crystal & symmetry & system & method & remark & result & measured \\
\hline
Hf$_6$PdGa$_2$ & P$\bar{6}$2m & - & r²SCAN & - & V/N 19.8 Å^3/atom & - \\
Ti$_4$GaC$_2$Se & P$\bar{6}$m2 & - & GGA-PBEsol & - & B$_0$ 159 GPa & - \\
vacancy-ordered double perovskite Cs$_2$HfBr$_6$ & Fm$\bar{3}$m & (111)-oriented surface, 18.7 Å thick layer & HSE12s & - & calculated energy band gap 4.63 eV & - \\
Hf$_2$O & Pnnm & (010)-oriented surface, 8.5 Å thick layer & HSE & - & calculated energy band gap 0.00 eV & - \\
InGeBr$_3$ & R$\bar{3}$ & - & MACE-MPA-0 (machine-learned potential) & doubtful: it relaxed to a cell whose proportions differ from the given one's by over 8% & lowest ω$_{opt}$(Γ) (< 0 if imaginary) 13.44 cm-1 & - \\
Mg$_5$HfAg$_4$ & P4/mmm & - & GGA-PBEsol & - & lowest ω$_{opt}$(Γ) (< 0 if imaginary) 49.39 cm-1 & - \\
HfSnS$_3$Se & Imm2 & - & r²SCAN & - & a-axis lattice constant 7.352 angstrom; length of lattice vector b 7.502 angstrom; lattice parameter c 10.67 angstrom & - \\
cation-ordered wurtzite Zn$_3$WN$_4$ & - & point defect Bi$_{Zn}$ (site 2 of 2), 1 out of 12 & EV93 & - & calculated largest energy gap near the Fermi level 1.233 eV; calculated electronic gap between occupied and empty levels 0.336 eV & undoped Zn3WN4 (Pmn21): band gap = 4.0 eV (powder, diffuse reflectance) \\
CaLaYAg & P4mm & (110)-oriented surface, 7.7 Å thick layer & SevenNet-l3i5 (machine-learned potential) & - & γ$_{surf}$ 0.47 J/m² & - \\
Mg$_4$RhAu$_2$Ag & R$\bar{3}$m & point defect Cd$_{Mg}$ (next to 3 Ag, 4 Au, 6 Mg and 1 Rh), 1 out of 16 & r2SCAN+SOC & - & DOS within ~0.4 eV of E$_F$ 0.316 states/eV per atom & - \\
Al$_3$BP$_3$As & Pmm2 & point defect Sb$_{As}$, 1 out of 4 & MACE-MPA-0+D3(BJ) (machine-learned potential) & - & energy of substitution 1.13 eV & - \\
SrNiGe$_2$ & Cmmm & - & WC & doubtful: it includes the strain energy of another functional's geometry & E$_{form}$ -0.56 eV/atom & - \\
Co$_5$Sb$_4$ & I4/m & - & SOGGA & - & net magnetization 0.22 μB/atom & - \\
Ti$_5$Ta$_5$W$_2$ & C2/m & neutral point defect W$_{Ta}$ (site 3 of 3), 36-atom supercell, elemental reference states & r²SCAN & - & ΔE$_f$ -0.24 eV & - \\
CuZnTe$_2$ & P3m1 & (11$\bar{2}$0)-oriented surface, 8.3 Å thick layer & HSE & doubtful: it includes the strain energy of another functional's geometry & γ$_{surf}$ 0.28 J/m² & - \\
Zr3TiMo2N6 & C2/m & (100) surface, 15.5 Å film & HSE03 & - & calculated energy band gap 0.00 eV & - \\